Computed values

## cubic TaMnIrAl in No. 216, [111] axis strained uniaxially by +0.75%
r2SCAN50 results
volume: 13.9 Å³/atom

## trigonal NbW₃CN₃ in No. 156
r2SCAN+D3(BJ)-ATM results
calculated band-gap energy: 0.00 eV

## cubic LiTiRuSb in No. 216
optPBE-vdW results
hole effective mass mh* harmonically averaged over directions: 0.820 m0
shear modulus (VRH average): 59.42 GPa
polycrystalline Young's modulus (Hill): 155.4 GPa
c11: 187.8 GPa
c12: 108.3 GPa

## trigonal AgAlSe₂ in No. 156, lattice parameters set to AgAlS₂ values
r²SCAN results
mean nearest-neighbour distance: 2.429 Å
average Se-site bond length (first coordination sphere): 2.506 Å

## cubic TiAgZnAl in No. 216
PBEsol results
volume: 15.5 Å³/atom

## hexagonal CuCNS in No. 186, +0.5% isotropic strain within the (101̄0) plane
optPBE-vdW results
volume: 17.8 Å³/atom
experimental value: unstrained CuCNS (Pbca): volume 16.53 Å³/atom (diffraction)

## tetragonal K₅NaO₂Po in No. 123
r²SCAN results
min. optical phonon freq. at Γ (imag. as negative): 69.06 cm-1

## tetragonal TaPd in No. 129, -1.5% isotropic strain within the (001) plane
r2SCAN+rVV10 results
density of states N(E) averaged over approximately EF ± 0.2 eV: 0.492 states/eV per atom
strain energy Es: 7.311 meV atom⁻¹
mean in-plane stress σ∥ (positive = tensile): -4.521 GPa